Calculated properties

Within SOGGA11, Ni3Ag3Ga2 [Pmmm] is found to have a mean density of states in a window of roughly ±0.2 eV centred on EF of 0.465 states/eV per atom. ScCr2AlO6 [R3] (-0.8% uniaxial strain along [0001]) was studied in LDA+U, where its maximum site-projected spin moment equals 2.583 μB, its energy relative to the unstrained structure equals 0.475 meV atom⁻¹ and its uniaxial normal stress (compression negative) equals -1.975 GPa. NbHfPt2Te8 [C2/m] was studied in r2SCAN+rVV10, where its mean density of states in a window of roughly ±0.4 eV centred on EF equals 0.412 states/eV per atom. Within HSE06+D3, CS2 [P42/mnm] (+2.25% biaxial strain in the (001) plane) (remark: doubtful) is found to have a mh* (harmonic average over directions) of 1.262 m_e. MgO (magnesium oxide) [P3m1] was studied in r2SCAN, where its strong-absorption edge at α = 10 × 10⁴ cm⁻¹ equals 5.026 eV, its spectral reflectance at 589 nm equals 6.441 %, its index of refraction at 589 nm equals 1.680, its extinction coefficient at 589 nm equals 0.000, its index of refraction at 193 nm equals 1.869 and its extinction coefficient at 193 nm equals 0.307. Experiment gives MgO (periclase, Fm-3m) a refractive index of 1.73 (single crystal, visible). UAsTe [P4/nmm] was studied in r2SCAN (remark: doubtful), where its lowest zone-center optical phonon frequency (negative if imaginary) equals 52.64 cm-1. GaZr4SiC2 [P-6m2] was studied in WC, where its volume equals 16 Å³ per atom. Within PBEsol+SOC, full-Heusler AlCo2Mn is found to have a mean density of states in a window of roughly ±0.2 eV centred on EF of 0.522 states/eV per atom, a maximum site-projected spin moment of 2.607 μB and a largest absolute orbital contribution to an atom's magnetic moment of 0.014 μB. Within SevenNet-l3i5 (machine-learned potential), CdHfF6 [P-3] is found to have a volume of 18 Å³ per atom. Within MEAM (force field), A15 V3Pt [Pm-3n] (at 3 GPa) is found to have a volume of 14 Å³ per atom. In experiments on V3Pt (Pm-3n) at ambient pressure, the volume is 13.89 Å³/atom (diffraction). AuIF6 [R-3] was studied in PBEsol (remark: without LO-TO splitting), where its highest optical phonon frequency at Γ equals 441 cm-1. Within r2SCAN, Pu3Sn [P4mm] is found to have a net magnetization of 0.0 Bohr magnetons per atom. Within HSE06+D3(BJ), monoclinic CBr4 [C2/c] (at 2 GPa) is found to have a calculated minimum direct energy gap of 3.927 eV and a mh* (harmonic average over directions) of 3.708 m_e. Within rVV10, h-W2N3 (4.5 GPa) is found to have a mean density of states in a window of roughly ±0.2 eV centred on EF of 0.394 states/eV per atom. Within TASK, Sc2S3 (scandium sulfide) [R-3m] is found to have a strong-absorption edge at α = 10 × 10⁴ cm⁻¹ of 3.257 eV, a spectral reflectance at 589 nm of 19.96 %, an index of refraction at 589 nm of 2.615, an extinction coefficient at 589 nm of 0.000, an index of refraction at 193 nm of 1.610 and an extinction coefficient at 193 nm of 1.433. Within PBEsol, Cd2SiO4 [I4/mmm] (lattice parameters set to Ca2SiO4 values) is found to have a bulk modulus of 189 GPa. Measurements on Cd2SiO4 (Fddd) find a bulk modulus of 119.2 GPa (single crystal, 298 K, single-crystal X-ray diffraction in a diamond-anvil cell to 9.51 GPa). intermetallic TaRhCoPt [Pmmm] (-0.5% uniaxial strain parallel to [001]) was studied in SevenNet-0 (machine-learned potential), where its energy relative to the unstrained structure equals 0.213 meV atom⁻¹ and its uniaxial normal stress (compression negative) equals -0.955 GPa. MoAu3 [R-3m] was studied in r2SCAN, where its density ρ equals 16.83 g/cm^3, its mean nearest-neighbor separation equals 2.843 angstrom, its lattice parameter along the a axis equals 2.865 angstrom, its lattice constant c equals 28.59 angstrom and its average distance from the Au site to its 12 nearest neighbors equals 2.894 angstrom. Within LAK, MgGa2O4 [R3m] (remark: doubtful: it includes the strain energy of another functional's geometry) is found to have a formation energy from the elements of -2.5 eV per atom. SnIn4Sb2Se [Aem2] was studied in PBEsol, where its mean density of states in a window of roughly ±0.4 eV centred on EF equals 0.106 states/eV per atom and its E − E(I-42m ordering) equals 12.59 meV atom⁻¹. LaZnGe (lanthanum zinc germanide) [P63/mmc] (lattice parameters set to CaZnGe values) was studied in HSE06, where its bulk modulus equals 90 GPa. MnFeSn [Pnma] (-3.6% biaxial strain in the (001) plane, other dimensions held) was studied in PBEsol, where its net magnetization equals 1.5 Bohr magnetons per atom. BiO2 [C2/c] (-3% biaxial strain in the (100) plane) was studied in HSE06, where its calculated minimum direct energy gap equals 2.686 eV and its average in-plane normal stress (+ tensile, − compressive) equals -5.523 GPa. As measured, unstrained BiO2 (C2/c) has a band gap of 2.0 eV (powder). LiNaBi2Te4 (lithium sodium bismuth telluride) [Cmmm] was studied in PBEsol, where its calculated VBM–CBM gap equals 0.0 eV.